Simulation summary

With PBE+U, we obtain for the copper nickel fluoride CuNi5F12 (Cmmm) an atomic volume of 11.5 Å3/atom. Calculations on TaPtSi2 (Pmn21) with PBEsol yield a crystal density of 12.34 g/cm³, a mean nearest-neighbour distance of 2.495 Å, a lattice constant a of 4.365 Å, a lattice constant b of 5.364 Å, a cell length c of 4.968 Å and a mean distance between the tantalum site and the 16 closest atoms of 2.986 Å. With r2SCAN, we obtain for ZnCr2O4 (zinc chromite) (Fd-3m) (+2.4% biaxial strain in (001), no Poisson relaxation) (remark: not the ground state) a largest single-site spin moment (m_max) of 2.479 Bohr magnetons, an E(ε) − E(0) of 15.78 meV atom⁻¹ and a ⟨σ∥⟩ (tension positive) of 9.678 GPa. Calculations on ScLuO3 (P3m1) (-3% uniaxial strain along [1-100]) with HSE06 yield a calculated Eg (direct) of 5.818 eV. Calculations on the gallium vanadium carbide GaVC2 (P3m1) (+2% biaxial strain in (0001), no Poisson relaxation) with PBEsol yield an E(ε) − E(0) of 10.43 meV atom⁻¹ and a ⟨σ∥⟩ (tension positive) of 6.946 GPa. Calculations on PbSnTe2 (P4/mmm) with vdW-DF-cx yield an atomic volume of 33.4 Å3/atom. Calculations on the tantalum platinum selenide TaPtSe4 (C2/c) with PBE+D3(BJ) yield a N(E) within ~0.4 eV of EF of 0.502 states/eV per atom. With HSE06, we obtain for a 2D form of CdBr2 (cadmium dibromide) (+1.5% in-plane biaxial strain) a conduction band minimum below the vacuum level of 3.98 eV. Calculations on Ge3SiO8 (Pmmm) with r2SCAN yield a configurational energy (Immm ordering taken as zero) of 9.277 meV atom⁻¹. With GLLB-SC, we obtain for the barium strontium hafnium oxide BaSrHf2O6 (P4/mmm) ([110], [001] shear strain component = +1.5%) (remark: doubtful: the result may have an error that comes from the set-up or the analysis) an effective mass of electrons of 0.57 mₑ. With PBEsol, we obtain for CoPdSi (F-43m) a N(E) within ~0.2 eV of EF of 0.615 states/eV per atom and an average band velocity magnitude at EF of 4.274 10⁵ m/s. With PBE, we obtain for the cadmium zinc sulfide CdZn2S3 (I-4m2) (+2% biaxial strain in (001), no Poisson relaxation) a mean nearest-neighbour distance of 2.434 Å, a shortest Zn–neighbor distance in the first coordination shell of 2.405 Å and a maximum distance from Zn to its first-shell neighbors of 2.410 Å. With MEAM (force field), we obtain for the Mn-Fe-Ni compound MnFe2Ni9 (P4/mmm) an atomic volume of 11.3 Å3/atom. Calculations on In8PAs7 (R3) (uniaxial strain ε = +0.75% along [1-100]) with PET-OMat-S+D3(BJ) (machine-learned potential) yield an atomic volume of 25.5 Å3/atom. Calculations on PF5 (pentafluorophosphorane) (P63/mmc) with GLLB-SC yield an effective mass of electrons of 0.82 mₑ. Calculations on InGaSb2 (P3m1) with PBE yield a crystal density of 5.342 g/cm³, a mean nearest-neighbour distance of 2.759 Å, a lattice constant a of 4.534 Å, a cell length c of 14.94 Å and a mean distance between the antimony site and the 4 closest atoms of 2.787 Å. With GFN1-xTB (tight binding), we obtain for SiC (P63/mmc) an atomic volume of 15.5 Å3/atom. Experiment gives SiC (24-layer polytype, R3m) a volume of 10.37 Å³/atom (diffraction). With PBE+D3(BJ), we obtain for Sb8Te9 (R-3m) (uniaxially strained by +2% along [11-20], zero transverse strain) a mean nearest-neighbour distance of 3.022 Å, a shortest Te–neighbor distance in the first coordination shell of 3.002 Å and a maximum distance from Te to its first-shell neighbors of 3.180 Å. With PBEsol, we obtain for CuAu-ordered AlGaAs2 (P-4m2) a hole eff. mass (directional harmonic avg.) of 0.129 mₑ. With EAM (force field), we obtain for PtPd4 (R-3m) (-1% uniaxial strain along [0001]) an E(ε) − E(0) of 1.047 meV atom⁻¹ and a uniaxial stress (tension positive) of -2.248 GPa. Calculations on antiperovskite Na3OCl (+2% (001) biaxial strain) with r2SCAN (remark: without LO-TO splitting) yield a top zone-centre optical mode of 441 cm^-1. Calculations on the scandium aluminum germanide Sc3AlGe (Pm-3m) with PET-OMat-S (machine-learned potential) yield an atomic volume of 25.4 Å3/atom. With PBE, we obtain for NaBiS2 (sodium bismuth disulfide) (R-3m) (+2.25% biaxial strain in (0001), no Poisson relaxation) an E(ε) − E(0) of 7.868 meV atom⁻¹ and a ⟨σ∥⟩ (tension positive) of 2.272 GPa. With HSE06@PBE, we obtain for PbSi7C8 (P3m1) a calculated Eg (direct) of 1.733 eV.